Computed values

Task: estimate the r2SCAN result for Ca12Al14O33 in P1.
Answer: theoretical band gap 3.23 eV
In the lab, Ca12Al14O33 (I-43d) shows a band gap of 6.5 eV (undoped insulator, to cage conduction band).

Q: What does HSE06 give for TlNa$_7$Cl$_8$ in No. 123?
A: The theoretical band gap is 4.08 eV.

Q: What does vdW-DF3-opt2 give for rhombohedral GeTe?
A: The theoretical band gap is 0.53 eV.
Measurements on it find a band gap of 0.6 eV (distorted rock salt).

Q: What does G0W0 with spin-orbit coupling give for Ag2CdSiTe2Se2 in C2?
A: The theoretical band gap is 1.31 eV.